DFT results

In₂TeO₆ (indium tellurate) (P321); r²SCAN; shear modulus 68.2 GPa; Young's modulus 180 GPa; Poisson ratio 0.32; density 6.76 g/cm³; hydrostatic bulk modulus 165 GPa; universal anisotropy index 0.15
L12 PtFe₃ (Pm-3m); r²SCAN; site moments (Fe) 3.11 μB; site moments (Pt) 0.38 μB; vs observed: ordered moment = 2.7 μB (for Fe), ordered moment = 0.5 μB (Cu3Au type, for Pt, 4.2 K, atomically ordered)
ordered MoAs₀.₅P₀.₅ (Imm2); r²SCAN; elastic constant (C11) 356 GPa; elastic constant (C12) 150 GPa; elastic constant (C13) 160 GPa; elastic constant (C22) 373 GPa; elastic constant (C23) 138 GPa; elastic constant (C33) 291 GPa
KRbTe₅ (Cm); r²SCAN+rVV10; electrons per atom (filled shells, Te 5p) 4.3; band centre from the valence band top (filled shells, Te 5p) -2.65 eV
Ni₂NbMg (Fm-3m); r²SCAN; permittivity at 633 nm (ε1) 8.6; permittivity at 633 nm (ε2) 25
In₅Pd₂Sc₄ (P2/m); r²SCAN; mean Bader charge (Sc) 1.51 e; mean Bader charge (Pd) -1.46 e; mean Bader charge (In) -0.62 e
V₂UK₃Se₆ (C2/m); r²SCAN+rVV10; electrons per atom (filled shells, K 3p) 6.0; band centre from the valence band top (filled shells, K 3p) -14.51 eV; electrons per atom (filled shells, U 6d) 2.5; electrons per atom (filled shells, U 5f) 2.9; band centre from the valence band top (filled shells, U 5f) -1.13 eV; electrons per atom (filled shells, V 3d) 3.7
Sn₂In₃PdCa₃ (P-62m); r²SCAN; unscreened plasma energy of free electrons 3.33 eV; lowest plasmon 11.97 eV; plasmonic quality −ε1/ε2 at 633 nm 0.19; sunlight absorbed by an opaque piece 42 %; daylight through a 10 nm film 22 %; width of hyperbolic range 0.00 eV